First-principles data

delafossite CuScO2 (space group R-3m) by DD-r2SCANH with spin-orbit coupling => theoretical VBM–CBM gap 3.96 eV; vs measured: optical gap 3.88 eV (3-layer polytype, powder, UV-vis absorption spectra)
TlSmW2O8 (space group C2/c) by DD-r2SCANH (remark: 4f levels left out) => theoretical VBM–CBM gap 5.05 eV
Os₃Te₈ (space group R-3, no. 148) by r2SCAN => theoretical VBM–CBM gap 0.00 eV
Rb₂ZnSnS₄ (space group I-4, no. 82) by DD-r2SCANH with spin-orbit coupling => theoretical VBM–CBM gap 3.84 eV
Ag₈Al₇HfTe₁₆ (space group I-4, no. 82) by HSEsol => theoretical VBM–CBM gap 0.76 eV
argyrodite Cu₈SiS₆ by HSE06 => theoretical VBM–CBM gap 1.89 eV; vs measured: Cu8SiS6 (phase matching PDF 00-039-1198, Pmn21): band gap 1.84 eV (film, photoluminescence)
ZnAl2Se4 (space group I-4) by r2SCANh => theoretical VBM–CBM gap 3.46 eV; vs measured: band gap 3.52 eV (13 K, optical energy gap)
SrZnO₂ (space group Pnma, no. 62) by PBE0 => theoretical VBM–CBM gap 4.57 eV; vs measured: SrZnO2 (Pnma): band gap 3.95 eV (nanostructure, optical absorption edge)